Calculated properties

## ScInAlN3 (P3m1), -1% biaxial strain in the (0001) plane
GW (G0W0 from r²SCAN) results
calculated smallest direct gap: 3.529 eV

## Al1 Na1 S2 (P-4m2, #115)
r²SCANh results
calculated smallest direct gap: 3.883 eV

## Cs2YScS4 (P-3m1)
DFT-LDA results
calculated smallest direct gap: 2.371 eV

## chalcopyrite BeSnAs2 (I-42d, #122)
r²SCAN+rVV10 results
calculated smallest direct gap: 1.168 eV

## Al1 Ga1 N4 Sc2 (P4/mmm, #123)
rev-vdW-DF2 results
calculated smallest direct gap: 0.780 eV

## Cu2 S2 Se2 Si1 Zn1 (Fmm2, #42), biaxial ε∥ = -2%, (001) plane
HSE results
calculated smallest direct gap: 2.093 eV
energy relative to the unstrained cell: 4.897 meV/atom
mean in-plane stress, positive in tension: -2.023 GPa

## Ba1 Cu1 Se3 Y1 (Cmcm, #63)
DD-r²SCANH+SOC results
calculated smallest direct gap: 2.326 eV

## ordered Mg0.75Zn0.25O (Pmmm, #47)
HSE results
calculated smallest direct gap: 5.416 eV

## GaTaO4 (gallium orthotantalate) (F-43m, #216), in the GaVO4 lattice
r²SCANh+SOC results
calculated smallest direct gap: 6.447 eV

## S6 Se1 Te1 Zn8 (Pm, #6)
GW (G0W0 from r²SCAN) results
calculated smallest direct gap: 3.153 eV

## Ca1 Cd1 O3 Zn1 (P2_1/m, #11)
HSE results
calculated smallest direct gap: 2.911 eV

## Ge1 Si13 (R3m, #160)
r²SCAN results
calculated smallest direct gap: 1.741 eV

## AgTaO3 (silver tantalate) (C2/m, #12), biaxial ε∥ = -1.6%, (010) plane
TASK results
calculated smallest direct gap: 2.873 eV

## pyrite-type magnesium dioxide, biaxially strained by -3% in the (001) plane, cell otherwise fixed
evGW0@PBEsol results
calculated smallest direct gap: 8.312 eV
lab value: MgO2 (Pa-3): optical gap 4.41 eV (nanostructure, UV-Vis absorption)

## ordered GaP0.6Sb0.4 (Imm2, #44)
GGA-PBEsol results
calculated smallest direct gap: 0.203 eV

## ordered AlAs0.8Sb0.2 (I-4m2, #119), -1% strain applied along the [001] axis
DD-RSH-CAM results
calculated smallest direct gap: 1.903 eV